DFT results

- MgCd2ZnO4 (space group P3m1): DFT (LDA) (remark: doubtful: it includes the strain energy of another functional's geometry) energy of formation -1.76 eV per atom
- rock-salt TiN (space group Fm-3m), (110) surface, 7.4 Å film: DFT (PBE) work function 3.05 eV [experiment: TiN (Fm-3m): work function 4.7 eV]
- NaLaAg2Zn2(010) (space group Cm), 4.7 Å slab: DFT (PBEsol) surface energy 0.90 J/m²
- Ga2AlSb3 (space group P3m1), neutral antimony-site vacancy (next to 4 Ga), 24-atom supercell, referenced to the pure elements: PET-OMat-S (machine-learned potential) defect formation energy 2.56 eV
- MgCdZn2O4(010) (space group Cm), 6.7 Å slab: DFT (PBEsol) surface energy 0.99 J/m²
- tin disulfide(001) (space group Fd-3m), 5.3 Å slab: DFT (PBE) electron affinity 4.77 eV [experiment: SnS2 (2H polytype, hexagonal layered, P-3m1): electron affinity 4.16 eV (single crystal, (001) face, 300 K, IPES and XPS secondary electron cut-off)]
- B2CTe (space group R3m), sheet, 2 layers: r2SCAN+rVV10+SOC (remark: doubtful) work function 4.22 eV
- ScNbInC (space group P6_3mc), neutral niobium-on-indium antisite defect, 32-site supercell: DFT (PBE) mean outward shift of the defect site's first shell of neighbours -0.016 Å, largest shift of a host atom 0.050 Å
- potassium tetrachloroplatinate (space group P4/mmm), neutral platinum-site vacancy, 28-site supercell: DFT (r2SCAN) mean outward shift of the defect site's first shell of neighbours 0.308 Å, largest shift of a host atom 0.308 Å
- NaLiTaNbO6 (space group C2): DFT (LDA) (remark: doubtful: it includes the strain energy of another functional's geometry) energy of formation -2.95 eV per atom
- Cd2PCl (space group P3m1), (11-20) surface, 4.3 Å film: DFT (LDA) electron affinity 4.17 eV
- TaW3Si8 (space group C2/m), neutral silicon-site vacancy (site 2 of 4), 36-atom supercell, referenced to the pure elements: DFT (PBE) defect formation energy 2.71 eV
- Ti2HfCN2(010) (space group Imm2), 6.5 Å slab: PET-MAD-S 1.6 (machine-learned potential) surface energy 1.68 J/m²
- B33 ZrNi (space group Cmcm): DFT (PBEsol) density of states within about 0.2 eV of the Fermi level 0.694 states/eV per atom, mean Fermi velocity 3.065 10⁵ m/s
- Na2ZnTaO4 (space group P-6m2), neutral sodium-on-zinc antisite defect, 32-atom supercell, referenced to the pure elements: DFT (PBEsol) (remark: doubtful: it includes the strain energy of another functional's geometry) defect formation energy -1.54 eV
- Hf2Se3S (space group Cm): PBE+D3(BJ) hole mass (harmonic mean over directions) 0.319 m_e, energy of mixing from HfS2 and HfSe2 in the P-3m1 structure 1.385 meV/atom